Calculated properties

As measured, ZrSi2 (Cmcm) has a work function of 3.95 eV. When the (001) surface of ZrSi2 (Cmcm) (9.1 Å film) is calculated with r²SCAN, the work function Φ is 4.42 eV. Experimentally, Lu (P63/mmc) has a work function of 3.3 eV (experimental value quoted from Michaelson's 1977 compilation). When the (0001) surface of Lu (P63/mmc) (16.1 Å film) is calculated with r²SCAN+SOC, the work function Φ is 3.48 eV. When the (110) surface of Co2PtPd (Pmmm) (6.5 Å film) is calculated with PBEsol, the work function Φ is 5.06 eV. We ran revPBE+SOC on the (11-20) surface of nickeline (nickel arsenide) (P63/mmc) (slab thickness = 7.3 Å) and found that its work function Φ is 4.79 eV. When the (001) surface of Co2GaAs (P21) (slab thickness = 4.7 Å) is calculated with PBE, the work function Φ is 4.53 eV. When the (001) surface of Ta3Ge2Si4 (C222) (slab thickness = 13.3 Å) is calculated with PBE, the work function Φ is 4.27 eV. When a sheet of NbSTe is calculated with PBEsol (remark: doubtful), the work function Φ is 4.99 eV. When the (001) surface of TiGeSi (C2/c) (slab thickness = 8.7 Å) is calculated with PBE, the work function Φ is 3.81 eV.